1. YAlCl6 [Cc]: r²SCAN+rVV10 cell volume per atom 34 Å³/atom
2. sodium nickelate (NaNiO2) [C2/c]: r²SCAN+U (remark: the magnetic order is undecided) maximum local moment m_max 1.02 μB, magnetization 0.30 T, energy gain of the FM state over the most stable alternative spin configuration 1 meV per magnetic atom; vs expt.: NaNiO2 (monoclinic Jahn-Teller distorted layered structure, C2/m): ordered moment 1 μB (powder, for Ni, neutron diffraction)
3. SrGdCuTe3 [Cmcm]: r²SCAN ΔE_f -1.4 eV/atom
4. AsSU2 [R-3m]: r²SCAN ΔE_f -1.5 eV/atom
5. AsCdK [P4/nmm]: r²SCAN+rVV10 cell volume per atom 27 Å³/atom
6. Cl6CrCs2Fe [C2/m]: r²SCAN+U volumetric mass density 3.41 g cm⁻³, formation energy ΔE_cp relative to the most competing phases 0 meV per atom
7. WMn [Pm-3m]: r²SCAN net magnetization 0.7 Bohr magnetons per atom
8. MnMoO4·H2O [P-1]: r²SCAN+U+rVV10 cell volume per atom 11 Å³/atom
9. FeGeMn2 [P4/mmm]: r²SCAN E(lowest collinear) − E(noncollinear) 36.7 meV per magnetic atom, energy gain of noncollinear order at fixed geometry 45.9 meV per magnetic atom, E(lowest coplanar or collinear) − E(noncoplanar) 0.0 meV per magnetic atom, stabilisation energy of the lowest-energy order found (collinear or non-collinear) with respect to the candidate's own magnetic order 36.7 meV per magnetic atom, ∠(S_i, S_j) for the closest spins that are neither parallel nor antiparallel 69 deg, net magnetization per magnetic atom after relaxation of the spin directions 1.59 μB
10. pyrite-type palladium diantimonide: r²SCAN net magnetization 0.0 Bohr magnetons per atom
11. RbCoCrF6 [F-43m]: r²SCAN computed bandgap 1.9 eV
12. Gd6PdGa3 [Cm]: r²SCAN volumetric mass density 7.98 g cm⁻³, formation energy ΔE_cp relative to the most competing phases 38 meV per atom, energy of cohesion 4.25 eV/atom, N(E_F) 0.63 per eV per atom
13. AgCl2Rb3 [P-62m]: PBE net magnetization 0.0 Bohr magnetons per atom
14. As3Cs5K4 [P-3m1]: r²SCAN+rVV10 ΔE_f -0.5 eV/atom
15. Cs2Au4Be [F-43m]: HSE06 computed bandgap 0.0 eV
16. TiTa2Ni2C3 [I4/mmm]: r²SCAN ΔE_f -0.6 eV/atom